Computed values

1. SnGeSi (C2/m, #12), -0.8% biaxial strain in the (100) plane: DFT-r2SCAN calculated lowest direct band-gap energy E_dir 0.572 eV
2. K2PtCl6-type rubidium hexachloroplumbate, on the lattice of Rb2PoCl6: r2SCAN+SOC calculated lowest direct band-gap energy E_dir 1.669 eV
3. Cu2GaScTe4 (I-4): DFT-HSE06 calculated lowest direct band-gap energy E_dir 1.813 eV, orientationally averaged effective hole mass (harmonic average) 0.821 mₑ
4. half-Heusler NbRhSn: SCAN calculated lowest direct band-gap energy E_dir 1.310 eV
5. beta-SeO2 (Pmc21): PBE0 calculated lowest direct band-gap energy E_dir 6.176 eV
6. BeZn3Te4 (beryllium zinc telluride) (P-43m, #215), +0.75% biaxial strain in the (111) plane: WC calculated lowest direct band-gap energy E_dir 1.535 eV
7. InGa4P5 (I-4m2): HSEsol calculated lowest direct band-gap energy E_dir 2.104 eV
8. Mg3BN3 (P4/mmm), +2.4% shear strain between [110] and [001]: DFT-HSE06 calculated lowest direct band-gap energy E_dir 1.532 eV
9. Be3Hg2ZnS6 (beryllium mercury zinc sulfide) (P3m1, #156), -3.6% biaxial strain in the (0001) plane: DFT-HSE06 calculated lowest direct band-gap energy E_dir 0.586 eV
10. GaAl5SbAs5 (P3m1, #156), -3% biaxial strain in the (0001) plane: DFT-HSE06 calculated lowest direct band-gap energy E_dir 1.060 eV, energy relative to the unstrained structure 23.00 meV per atom, half-trace of the in-plane stress tensor (compression negative) -5.355 GPa
11. ordered In0.2Ga0.8N (R3m, #160): HISS calculated lowest direct band-gap energy E_dir 2.560 eV [lab value: In0.2Ga0.8N (alloy, P63mc): band gap 2.66 eV (film, 45 nm, band-edge photoluminescence peak)]
12. GeSn2Se6 (C2/m, #12): HSE06+D3(BJ) calculated lowest direct band-gap energy E_dir 1.008 eV